First-principles data

According to DFT (PBEsol), a neutral platinum vacancy (site 4 of 5) in Pt12AgZn3 in P4/mmm, no. 123 (supercell of 32 atoms) has a density of states within about 0.4 eV of the Fermi level of 0.760 states/eV per atom.

At the DFT (r2SCAN) level, a neutral As vacancy (site 2 of 7) in Ga5Al3As7Sb in Pm (32-atom cell) shows a mean outward shift of the defect site's first shell of neighbours of -0.165 Å and a largest shift of a host atom of 0.612 Å.

According to MEAM (force field), Co3Cu4 in R3m (remark: without LO-TO splitting) has a top optical phonon of 257 cm-1.

According to MS1, TiNi4 (110) in I4/m, no. 87 (slab thickness = 7.9 Å) has a work function of 4.27 eV.

At the DFT (r2SCAN) level, La3BiS2 (11-20) in P-3m1, no. 164 (slab thickness = 4.3 Å) shows a calculated band gap of 0.00 eV.

At the HISS level, a neutral Ru vacancy (next to 2 Ge, 2 Mo, 4 Ru and 6 Si) in Mo2Ru3Si3Ge2 in P2/m (30-atom cell) shows a density of states within about 0.4 eV of the Fermi level of 0.390 states/eV per atom.

At the sX-LDA level, kesterite Cu2ZnSiS4 in I-4, no. 82 shows a calculated band gap of 3.06 eV. When Cu2ZnSiS4 (α, orthorhombic) is measured, the band gap is 3.04 eV.

At the DFT (PBEsol) level, ordered Mg0.8Zn0.2In in P-1, no. 2 (remark: without LO-TO splitting) shows a top optical phonon of 225 cm-1.

According to DFT-LDA, the (101) surface of Ti4MoIr5 in P4/mmm (8.5 Å film) has a density of states within about 0.2 eV of the Fermi level of 0.958 states/eV per atom.

At the OFR2 level, Ca2Pt4GaSn3 in P-4m2, no. 115 shows a density of states within about 0.4 eV of the Fermi level of 0.483 states/eV per atom.

At the SCAN+rVV10 level, magnesium at the molybdenum position (6-fold site) in Mo3B2 in P4/mbm, no. 127 (8.33% Mg-doped) shows a density of states within about 0.4 eV of the Fermi level of 0.428 states/eV per atom.

According to DFT-LDA, PdPtAg7 in P-6, no. 174 (remark: doubtful: it includes the strain energy of another functional's geometry) has an energy of mixing from Pd2Ag7 and Pt2Ag7 in the P-62m structure of -0.640 meV/atom.

At the DFT (r2SCAN) level, a slab model of the (11-20) surface of YScAu2Ga2 (thickness ≈ 9 Å) shows a work function of 4.32 eV.

According to WC, TiPtSi2 (100) in Pmn21, no. 31 (slab thickness = 10.0 Å) has a density of states within about 0.2 eV of the Fermi level of 0.492 states/eV per atom.

At the DFT (PBEsol) level, a neutral gallium vacancy (next to 2 As and 2 Sb) in In3Ga3AsSb5 in Cm, no. 8 (supercell of 36 atoms) shows a density of states within about 0.4 eV of the Fermi level of 0.288 states/eV per atom.

At the r2SCAN+rVV10 level, a 2D sheet of H3CdSI3 in P1, no. 1 (1L nanosheet) (remark: doubtful) shows an electron affinity of 2.81 eV.

According to r2SCAN+D3(BJ)-ATM, sulfur at the fluorine position (6-fold site) in K2ZnF4 in I4/mmm, no. 139 (1 in every 20 substituted) has a substitution energy of 5.87 eV.

According to DFT (r2SCAN), Cs4KCuBi2 in R-3m, no. 166 has a mean electron mass of 0.19 m_e.

According to rMS-RPBEl, MnP-type PtSi has a density of states within about 0.4 eV of the Fermi level of 0.235 states/eV per atom.

According to HISS, eulytite (Bi4Si3O12) has a calculated widest gap near the Fermi level of 6.133 eV and a calculated gap between filled and empty levels of 6.133 eV. In the lab, it shows an optical gap of 4.35 eV (single crystal, transmission cut-off wavelength).

At the DFT (r2SCAN) level, MgScIrNi (110) in F-43m, no. 216 (slab thickness = 11.0 Å) shows a density of states within about 0.2 eV of the Fermi level of 0.478 states/eV per atom.

According to rVV10, zirconium at the ruthenium position in L12 NbRu3 in Pm-3m, no. 221 (1 in every 24 substituted) (remark: doubtful: it includes the strain energy of another functional's geometry) has a substitution energy of 0.09 eV.

At the DFT (r2SCAN) level, Bi3Te4 in Cmmm shows a volume of 36.6 Å³/atom.

According to PET-MAD-S 1.6 (machine-learned potential), CsKMg2SbAs in Imm2 has a transverse speed of sound in a polycrystal of 2.004 km/s and an elastic Debye temperature of 207.1 K.